Calculated properties

DD-r²SCANH predicts that YSbO4 (I41/amd) has a calculated min. direct gap of 5.419 eV. HSE06 gives Tl2VSCl5 (I4mm, #107) (+2% biaxial strain parallel to (001)) a calculated min. direct gap of 2.055 eV, a ΔE vs. the undeformed cell of 0.902 meV atom⁻¹ and a mean in-plane stress σ_∥ (positive = tensile) of 0.306 GPa. When unstrained LaAlO3 (R-3c) is measured, the band gap is 5.6 eV (single crystal, optical measurement). HSE06 gives rhombohedral perovskite lanthanum aluminum oxide (shear strain of +3% between the [0001] and [11-20] directions) a calculated min. direct gap of 5.035 eV and an optical transition energy (median) of 10.66 eV. HSE06 predicts that Zr2N2O (C2/m, #12) (+1% biaxial strain parallel to (100)) has a calculated min. direct gap of 3.103 eV. Experimentally, unstrained PbHfO3 (perovskite, Pbam) has a band gap of 3.4 eV (optical measurement). HSE06 predicts that PbHfO3 (lead hafnium oxide) (Ima2, #46) (shear strain of +3% between the [001] and [010] directions) has a calculated min. direct gap of 3.528 eV, a directionally averaged hole effective mass (harmonic mean) of 1.300 m_e, a ΔE vs. the undeformed cell of 2.041 meV atom⁻¹ and a τ of 1.424 GPa. DD-r²SCANH gives CO2 (P42/mnm) (at 1 GPa) a calculated min. direct gap of 12.32 eV. AM05 gives Ag2HgSiSeTe3 (Cm, #8) (remark: doubtful: the gap is so narrow that the bands may be crossed or inverted) a calculated min. direct gap of 0.144 eV. HSEsol gives LiAgTlAlS4 (I-4, #82) a calculated min. direct gap of 2.205 eV. As measured, unstrained CaO (Fm-3m) has a smallest direct gap of 7.08 eV (assigned to Γ though others put the least direct gap at X, at an unstated temperature). WC predicts that CaO (calcia) (uniaxially strained by -1.2% along [110]) has a calculated min. direct gap of 3.905 eV. DD-r²SCANH predicts that MgIn2Se2Te2 (C2, #5) (-3.6% biaxial strain parallel to (001)) has a calculated min. direct gap of 2.105 eV. LAK gives Pb5STe2Se2 (Imm2) a calculated min. direct gap of 0.916 eV. r²SCAN+rVV10 predicts that ZrSnPt2Se8 (zirconium tin platinum selenide) (P1, #1) (+2% biaxial strain parallel to (001)) has a calculated min. direct gap of 1.043 eV. r2SCAN predicts that CsKNb2O6 (Amm2) (on the lattice of RbKNb2O6) has a calculated min. direct gap of 2.977 eV. LDA predicts that C6N4 (ethenetetracarbonitrile) (Pm-3m, #221) has a calculated min. direct gap of 2.983 eV. HSE06 predicts that Ba6ZrO8 (barium zirconium oxide) (Fm-3m, #225) has a calculated min. direct gap of 4.032 eV, a VRH shear modulus G of 42.18 GPa, an E_Hill of 107.7 GPa, a single-crystal elastic constant C11 of 136.0 GPa, a single-crystal elastic constant C12 of 52.25 GPa and a single-crystal elastic constant C44 of 42.39 GPa. PBE0 predicts that Cd3HgSe4 (cadmium mercury selenide) (Pm, #6) (-3.6% biaxial strain parallel to (100)) has a calculated min. direct gap of 1.667 eV. LDA gives InAl3As2P2 (P3m1, #156) (uniaxially strained by -0.5% along [11-20]) a calculated min. direct gap of 1.521 eV. PBEsol predicts that Ba3In2O6 (barium indium oxide) (I4/mmm, #139) (uniaxially strained by +0.75% along [100]) has a calculated min. direct gap of 1.456 eV. PBEsol predicts that KNa2VSe4 (potassium sodium vanadium selenide) (I-42m, #121) has a calculated min. direct gap of 0.848 eV. LDA predicts that K3AsP2 (C2/c, #15) (uniaxially strained by -0.8% along [100]) has a calculated min. direct gap of 0.487 eV. MN12-SX predicts that Bi2O2Te (bismuth oxytelluride) (I4/mmm, #139) has a calculated min. direct gap of 1.768 eV. HSE03+SOC gives perfluoronaphthalene (C10F8) a calculated min. direct gap of 3.841 eV. HSE03 gives Rb3TaS4 (rubidium tantalum sulfide) (I-43m, #217) a calculated min. direct gap of 3.359 eV. HSE06 gives Os2Sb2TeS (P-1, #2) (uniaxially strained by -3.6% along [010]) a calculated min. direct gap of 1.365 eV. HSE06 predicts that Mg2ZnHgSSe3 (Pm) (at 2 GPa) has a calculated min. direct gap of 1.949 eV and a directionally averaged hole effective mass (harmonic mean) of 0.378 m_e. As measured, WSe2 (2H, P63/mmc) has a smallest direct gap of 1.78 eV (single crystal, 117 K, A exciton series limit, n = 2 to 5, thickness above 200 nm, exciton absorption series). As measured, WSe2 (monolayer, P63/mmc) has a hole mass of 0.45 m_e (monolayer, temperature dependence of Shubnikov-de Haas oscillation amplitude). HSE06+D3 predicts that WSe2 (tungsten(IV) selenide) (P-6m2, #187) has a calculated min. direct gap of 2.078 eV and a directionally averaged hole effective mass (harmonic mean) of 0.869 m_e. HSE06 gives MgAl2O4 spinel (Fd-3m) (+1.5% uniaxial strain along [111]) a calculated min. direct gap of 7.065 eV, an optical transition energy (median) of 15.00 eV, a ΔE vs. the undeformed cell of 2.327 meV atom⁻¹ and an applied uniaxial stress (σ > 0 for tension) of 5.532 GPa. HSE06 gives MgGeZnSe3 (P3m1, #156) a calculated min. direct gap of 1.567 eV. HSE06 predicts that KScS2 (potassium scandium sulfide) (P63/mmc, #194) has a calculated min. direct gap of 3.675 eV. HSE06 predicts that K2TaSBr5 (I4mm, #107) has a calculated min. direct gap of 2.776 eV. HSE06 predicts that Cd2Bi2O7 (cadmium bismuth oxide) (C2/m, #12) has a calculated min. direct gap of 1.484 eV. HSE06 predicts that PbLaAgSe3 (lead lanthanum silver selenide) (P21/m, #11) (in the unit cell of BaLaAgSe3) has a calculated min. direct gap of 1.779 eV and an optical transition energy (median) of 4.468 eV.